DFT results

lithium zinc manganese sulfide (LiZnMn2S4) (I-4)
functional: r2SCAN
mass density: 3.16 g cm⁻³
cohesive energy: 3.69 eV per atom
D(E_F): 0.427 per eV per atom

scandium nickel phosphide (ScNiP) (Pnma), H(i)
functional: r2SCAN
binding energy (BE) of one additional H atom: -0.71 eV
change in cell volume induced by one extra hydrogen atom: 2.5 Å^3
change in total magnetic moment of the cell on adding one H atom: 0.53 Bohr magnetons

scandium cobalt boride (ScCo3B2) (P6/mmm)
functional: r2SCAN
mass density: 6.69 g cm⁻³
formation energy with respect to competing phases: 9 meV atom⁻¹
cohesive energy: 5.56 eV per atom
D(E_F): 0.34 per eV per atom

PaOF3 (Cmmm)
functional: r2SCAN+rVV10
formation energy: -3.9 eV per atom

Hf9Ni4Ge (P63/mmc)
functional: r2SCAN
formation energy: -0.2 eV per atom

Zr-Co-Pd compound Zr6CoPd2 (I4/mcm)
functional: r2SCAN
net spin moment: 0.0 μ_B/atom

cesium silver gold fluoride (Cs2AgAuF8) (Fmmm)
functional: r2SCAN
mass density: 4.73 g cm⁻³
formation energy with respect to competing phases: 16 meV atom⁻¹
cohesive energy: 3.15 eV per atom

sodium manganese iron oxide (Na4MnFeO6) (C2)
functional: r2SCAN+U
atomic volume: 11 Å3/atom

LiFeO2 (Pna21)
functional: HSE06
formation energy: -1.9 eV per atom
measured: LiFeO2 (alloy, Fm-3m): formation enthalpy -750.7 kJ/mol, or -1.945 eV/atom (solution calorimetry)

cerium nickel arsenide (CeNi5As3) (Cmcm)
functional: r2SCAN
mass density: 8.32 g cm⁻³
D(E_F): 0.81 per eV per atom

lanthanum rhodium boride (LaRh4B4) (P42/n)
functional: r2SCAN
net spin moment: 0.0 μ_B/atom

sodium lanthanum iron oxide (NaLa2FeO6) (R-3)
functional: a test of r2SCAN+U's magnetic order (no splitting calculated)
average altermagnetic spin splitting (HSE06): 0.000 eV

titanium vanadium nitride (TiVN) (P4/nmm)
functional: r2SCAN
mass density: 5.69 g cm⁻³
cohesive energy: 6.06 eV per atom
D(E_F): 0.43 per eV per atom

praseodymium iridium silicide (PrIrSi) (P213)
functional: PBE
formation energy: -0.9 eV per atom

NaCl-type lanthanum monotelluride
functional: PBEsol
mass density: 6.78 g cm⁻³
D(E_F): 0.72 per eV per atom
measured: density 6.68 g/cm³ (cubic, theoretical density)

manganese iridium arsenide (MnIrAs) (P21/m)
functional: r2SCAN
formation energy: -0.3 eV per atom

Rb2FeI2Br2 (P2)
functional: r2SCAN+U
formation energy: -1.3 eV per atom

Gd-Co-Cu compound Gd12Co4Cu3 (Immm)
functional: r2SCAN
maximum atomic magnetic moment μ_max: 7.19 Bohr magnetons
saturation magnetisation μ_0M_s: 2.20 T
Fermi-level spin polarization magnitude: 16 %

protactinium(V) fluoride (PaF5) (I422)
functional: r2SCAN+rVV10, under hydrostatic pressure
bulk modulus K under hydrostatic loading: 162 GPa

Ag5O(SO4)2 (I4mm)
functional: r2SCAN
mass density: 5.47 g cm⁻³
formation energy with respect to competing phases: 80 meV atom⁻¹
cohesive energy: 3.67 eV per atom
D(E_F): 0.51 per eV per atom

Mo-Ru compound Mo3Ru (Pm-3n)
functional: r2SCAN
atomic volume: 15 Å3/atom

uranium cobalt silicide (U4Co7Si6) (Im-3m), without spin polarization
functional: r2SCAN
atomic volume: 14 Å3/atom

Rb2Sr(SeO4)2 (R-3m)
functional: DD-r2SCANH with spin-orbit coupling
smallest vertical gap relative to the band gap E_g, both from DD-r2SCANH: 0.00 eV

strontium rhenium technetium oxide (Sr2ReTcO6) (P21/c)
functional: r2SCAN
atomic volume: 12 Å3/atom

Na4ICl3 (Cmcm)
functional: PBE
formation energy: -1.7 eV per atom

silver iron selenide (AgFe3Se5) (P1)
functional: HSE06
net spin moment: 0.0 μ_B/atom

lithium manganese palladium arsenide (LiMnPdAs) (Cmme)
functional: r2SCAN
mass density: 7.02 g cm⁻³
cohesive energy: 3.41 eV per atom
D(E_F): 0.05 per eV per atom

manganese beryllium phosphide (MnBe5P4) (I-4)
functional: r2SCAN+rVV10
formation energy: -0.3 eV per atom

vanadium(II) oxide (VO) (Cmcm)
functional: r2SCAN+U
atomic volume: 10 Å3/atom
measured: VO (Fm-3m): volume 8.57 Å³/atom (diffraction)

ThSiS (I4/mmm)
functional: r2SCAN
net spin moment: 0.0 μ_B/atom

MoF3 (Pm-3m)
functional: r2SCAN+U
computed energy band gap: 4.1 eV

Fe2O(AsO4) (C2/c)
functional: r2SCAN+U
formation energy: -1.6 eV per atom